Calculated properties

PBEsol run on LaYNb2O8 in C2, neutral La-on-Nb antisite defect (site 2 of 2), 24-atom supercell, referenced to the pure elements (remark: doubtful: it includes the strain energy of another functional's geometry) finished: E_f = 3.74 eV
PBEsol run on Zn5S3Se2 in Cm, neutral Se-on-S antisite (site 2 of 3), 30-atom cell, from the pure elements finished: E_f = 0.30 eV
r2SCAN+rVV10 run on Tl2VCS in P-6m2, (11-20) surface plane, 6.8 Å thick film (remark: doubtful: it includes the strain energy of another functional's geometry) finished: surface energy = 0.49 J/m^2
revPBE+D3(BJ) run on In2Ga2Al2SbAs5 in C2 (remark: doubtful: it includes the strain energy of another functional's geometry) finished: ΔE_f = -0.18 eV/atom
r2SCAN run on rutile GeO2 in P42/mnm, (110) surface, 6.3 Å film finished: surface energy = 0.95 J/m^2
PET-OMat-S (machine-learned potential) run on ordered InP0.6As0.4 in R3m finished: polycrystalline shear modulus in the Voigt-Reuss-Hill approximation = 28.90 GPa, E_Hill = 73.42 GPa, elastic stiffness c11 = 97.63 GPa, elastic stiffness c12 = 34.53 GPa, elastic stiffness c13 = 27.50 GPa, elastic stiffness c33 = 105.1 GPa
EAM (force field) run on L12 AlNi3 finished: polycrystalline shear modulus in the Voigt-Reuss-Hill approximation = 71.11 GPa, E_Hill = 189.0 GPa, enthalpy of mixing ΔH_mix with respect to pure Fm-3m nickel and Fm-3m aluminum = -454.0 meV/atom, ν_H = 0.329, aggregate compressional wave velocity V_P = 6.045 km/s, polycrystalline transverse sound velocity = 3.050 km/s [expt.: shear modulus 77.8 GPa (L1_2), Young's modulus 201 GPa (γ', polycrystalline average), Poisson's ratio 0.305 (polycrystal, 298 K)]
PBE run on MgMn2Te3 in P-3m1 finished: largest atomic spin magnetic moment = 4.309 Bohr magnetons
r2SCAN run on CsI in Fm-3m (remark: doubtful: it includes the strain energy of another functional's geometry) finished: ΔE_f = -1.90 eV/atom [expt.: CsI (Pm-3m): formation enthalpy -337 kJ/mol, or -1.75 eV/atom (298 K)]
HSE06@PBE run on orthorhombic CdP2, (010) surface plane, 8.2 Å thick film finished: computed lowest direct bandgap = 1.450 eV [expt.: bulk CdP2 (P43212): band gap 2.02 eV (single crystal, 293 K)]
PBEsol run on ZnCdIn4Se8 in C2 finished: ρ = 5.502 g cm⁻³, mean NN distance = 2.546 Å, unit cell dimension a = 8.163 Å, unit-cell edge length b = 11.52 Å, cell length c = 8.146 Å, lattice parameter β (conventional cell) = 90.28 deg
PBEsol run on Fe3Al, (110)-oriented film, ca. 8 Å thick, outermost iron exchanged for lithium finished: work function Φ = 3.52 eV
PBEsol+D3(BJ) run on ordered Mg0.625Zn0.375O in I4/mmm finished: volume = 9.3 Å³/atom
PBE run on ZnS in P3m1 finished: unit cell dimension a = 3.846 Å, cell length c = 25.14 Å
PBEsol run on TiGeSi in Fdd2, (100) surface plane, 6.1 Å thick film finished: surface energy = 2.08 J/m^2
PBEsol run on Zr2TaC3 in P-3m1, (10-10) surface plane, 11.2 Å thick film finished: surface energy = 3.66 J/m^2
PBEsol run on ZrSiGeO6 in P2 finished: computed band gap = 4.58 eV
PBE run on Co3Ag3Cu3InPd2 in P3m1 (remark: doubtful: it includes the strain energy of another functional's geometry) finished: ΔE_f = 0.24 eV/atom
PET-OMAD-S (machine-learned potential) run on TiNb4AlC2 in P-6m2 finished: ΔE_f = -0.47 eV/atom
HSEsol run on BiSbSe3, freestanding sheet (remark: doubtful) finished: electron affinity χ = 4.98 eV
PET-MAD-S 1.6+D3(BJ) (machine-learned potential) run on ordered LiCl0.6Br0.4 in R-3m, (11-20) surface plane, 7.2 Å thick film finished: surface energy = 0.44 J/m^2
PBE run on KO3Br in R3m, neutral K-site vacancy, 45-site supercell finished: computed largest energy gap near the Fermi level = 4.132 eV, computed energy gap between occupied and unoccupied states = 0.000 eV
PBEsol run on B1 RbCl, (001) surface plane, 9.8 Å thick film finished: electron affinity χ = 1.25 eV [expt.: RbCl (Fm-3m): electron affinity 0.5 eV (film, photoelectric yield with synchrotron radiation)]
MACE-MPA-0 (machine-learned potential) run on HfNbO4 in P-4m2, Bi-on-Nb substitution, on 1 of 4 sublattice sites finished: energy of substitution = 0.97 eV